Computed values

Zr3PbO8 (space group P-43m); GW (G0W0 from LDA); calculated E_gap 3.7 eV
BeO (space group P42/mnm), uniaxially strained by +2% along [110]; MN15; calculated E_gap 10.5 eV; vs lab value: unstrained BeO (wurtzite, P63mc): band gap = 10.6 eV
Hg3BeTe4 (space group P-43m); HISS+SOC; calculated E_gap 0.9 eV
Al4Ti2Ta (space group I4/mmm); PBEsol; calculated E_gap 0.0 eV
3R-AlCuO2, uniaxially strained by -1% along [0001]; HSE06; calculated E_gap 3.6 eV
In4Cu2SbAsTe4 (space group C222); r2SCAN0; calculated E_gap 1.5 eV
Cd2HgBeS4 (space group R3m), using the BeHgZn2S4 cell parameters; B3LYP; calculated E_gap 2.3 eV
GaV2C (space group P63/mmc); BLYP; calculated E_gap 0.0 eV
YAg5 (space group P4/mmm); HSE06; calculated E_gap 0.0 eV
Zn2SeTe (space group P-4m2); HSE06; calculated E_gap 2.0 eV; vs lab value: ZnSe0.5Te0.5 (alloy, F-43m): band gap = 2.3 eV
Ge3Si5 (space group P-4m2); HSE06; calculated E_gap 1.1 eV
PdSrTe (space group P-6m2); PBEsol; calculated E_gap 0.0 eV
TiHf2S3Se2Te (space group Cm); TM; calculated E_gap 0.0 eV
SiP (space group P-3m1), (0001) in-plane biaxial strain of -2%; HSE06+D3(BJ); calculated E_gap 1.1 eV; vs lab value: unstrained SiP (Cmc21): band gap = 1.71 eV
GaSc2N3 (space group P-3m1), (0001) in-plane biaxial strain of -1%; PBE0-1/3; calculated E_gap 3.2 eV
MgSiO3 (space group Pm-3m); MS-PBEl; calculated E_gap 3.2 eV; vs lab value: MgSiO3 (enstatite, Pbca): band gap = 8.8 eV (300 K, normal-incidence specular reflectance)
gamma-InSe (space group R3m); SOGGA11-X; calculated E_gap 2.5 eV; vs lab value: band gap = 1.26 eV (γ, single crystal, 300 K, direct)
TaBiO4 (space group C2); r2SCAN (remark: doubtful); calculated E_gap 2.6 eV; vs lab value: TaBiO4 (P-1): band gap = 2.77 eV (powder, UV-visible diffuse reflectance)
cubic CaF2, +2.25% shear deformation between [001] and [110]; MN15-L; calculated E_gap 6.7 eV; vs lab value: unstrained CaF2 (Fm-3m): band gap = 12.0 eV (approximate value)
Ga3InP2As2 (space group Pm); HSE06; calculated E_gap 1.1 eV
SnZr2SSe5 (space group P3m1); HSE06+D3(BJ); calculated E_gap 0.8 eV
SnBe2SiAs4 (space group I-4), (110) in-plane biaxial strain of +1.6%; evGW0@r2SCAN; calculated E_gap 1.3 eV
S (space group Cmme); HSE06+D3(BJ); calculated E_gap 1.4 eV; vs lab value: S (Fddd): band gap = 2.65 eV (direct)
Rb2LiAlCl6 (space group Fm-3m); CAM-B3LYP; calculated E_gap 8.6 eV